According to M05, lanthanum oxide [No. 148] has a calculated band gap E_g of 5.95 eV. Experimentally, La2O3 (P-3m1) has a band gap of 6.0 eV (indirect, approximate).

At the mBJ level, Bi₄Se₃O₄ [No. 38] (under biaxial strain of -3.6% in the (010) plane, other dimensions fixed) shows a calculated band gap E_g of 1.39 eV.

According to LAK, Ge₃Si [No. 115] (under 2 GPa pressure) has a calculated band gap E_g of 1.02 eV.

According to HSE06, K3Zn2F7 [I4/mmm] (+2.4% biaxial strain in the (100) plane, other dimensions held) has a calculated band gap E_g of 6.46 eV.

At the rVV10 level, Hf₂VSSe₅ [No. 156] (fixed Hf₂SnSSe₅ cell) shows a calculated band gap E_g of 0.00 eV.

At the RS-DDH+SOC level, Ba₃Ti₂O₇ [No. 42] (-2.25% [010] uniaxial strain, lateral dimensions fixed) shows a calculated band gap E_g of 4.22 eV.

According to HSE06, Cs₂AgAuTiS₄ [No. 21] (under 2 GPa pressure) has a calculated band gap E_g of 2.09 eV.

According to HSE06, CdHg₄SSeTe₃ [No. 8] has a calculated band gap E_g of 0.00 eV.

According to HSE06+D3, LuScS₂Cl₂ [No. 25] has a calculated band gap E_g of 3.29 eV.

According to HSE06, SrCoO₆Br [No. 149] (ε_[0001] = -0.5%, uniaxial) has a calculated band gap E_g of 2.87 eV.

At the HSE06 level, Sr₂NiCuSb₂ [No. 187] (+2.4% equibiaxial strain in (0001)) shows a calculated band gap E_g of 0.00 eV.

At the HSE06 level, In₃Ga₂P₃Sb₂ [No. 160] shows a calculated band gap E_g of 0.00 eV.

According to HSE06, hexagonal diamond silicon [No. 194] has a calculated band gap E_g of 0.96 eV. In experiments on Si (P63/mmc), the band gap is 1.2 eV (4-layer polytype, optical transmission).

According to AM05, NiCu₄ [No. 87] (fixed TiCu₄ cell) has a calculated band gap E_g of 0.00 eV. Experimentally, unstrained Cu0.8Ni0.2 (alloy) has a band gap of 0 eV (metallic, no gap).

At the r²SCAN+SOC level, rhombohedral perovskite lanthanum aluminate shows a calculated band gap E_g of 4.38 eV. In the lab, LaAlO3 (R-3c) shows a band gap of 5.5 eV (rhombohedral perovskite, single crystal, 300 K, VUV optical absorption).

According to RS-DDH, HfS3 [P21/m] has a calculated band gap E_g of 2.06 eV. Experiment gives it a band gap of 2.45 eV (monoclinic P2_1/m, single crystal, UV-VIS absorption).

At the PBEsol level, H4PbNCl3 [R3] (+1.12% shear strain between [1-100] and [0001]) shows a calculated band gap E_g of 2.61 eV.

At the M06-SX level, Co₃CdN [No. 221] shows a calculated band gap E_g of 0.00 eV.

At the LDA level, Ba₆S₅Te [No. 12] (sheared by +2.25% between the [001] and [010] axes) shows a calculated band gap E_g of 1.73 eV.

According to HSE06, HgZn3STe3 [Amm2] has a calculated band gap E_g of 0.97 eV.

According to LDA, MgHg₂Te₃ [No. 8] (remark: doubtful: the gap is so narrow that the bands may be crossed or inverted) has a calculated band gap E_g of 0.07 eV.

At the HSEsol level, Cd4Co [I4/m] shows a calculated band gap E_g of 0.00 eV.

According to mBJ, ZnPbSn₂P₃Sb [No. 1] (+0.5% equibiaxial strain in (100)) has a calculated band gap E_g of 0.41 eV.

According to r²SCAN, CaCuSi₂ [No. 194] has a calculated band gap E_g of 0.00 eV.